Formula  Symmetry  Case  observed  Theory  Remark  Result
orthorhombic CrNO4  Cmcm  -  -  LDA  -  magnetic moment 0.17 Bohr magnetons per atom
Ruddlesden-Popper Ba2O4Zr  -  [110] axis strained uniaxially by +1.5%  -  RPBE  -  calculated band gap 3.03 eV
rhombohedral CrCuS2  R-3m  -  CrCuS2 (R3m): volume = 16.35 Å³/atom (diffraction)  MACE-MPA-0 (machine-learned potential)  -  mean atomic volume 18.6 A^3/atom
trigonal ReS6Se2W3  P3m1  -  -  GFN1-xTB (tight binding)  doubtful: it relaxed to a cell whose proportions differ from the given one's by over 8%; without LO-TO splitting  maximum zone-center phonon frequency (no LO-TO splitting) 439 cm⁻¹
Ag10Cu2Sn3Sb  Pm  -1.6% uniaxial strain along [010]  -  r²SCAN  -  longest Sn bond length in the first coordination shell 3.116 angstrom; mean transverse strain ε_trans 0.678 %
bcc Mo  -  -  bulk modulus = 272.5 GPa (bcc)  PBE  -  bulk modulus K 260 GPa
tetragonal Ni2OSe  P4/mmm  at 7.5 gigapascals  -  LAK  -  magnetic moment 0.88 Bohr magnetons per atom
orthorhombic O5Y2Zr  Pnma  +3% strain along the [001] axis, no transverse cell relaxation  -  PBEsol  -  me* 0.55 m₀